DFT results

DFT-PBEsol run on WZ InP finished: theoretical minimum direct band gap = 0.659 eV; vs experiment: InP (P63mc): band gap 1.42 eV (nanostructure, 300 K, photoluminescence)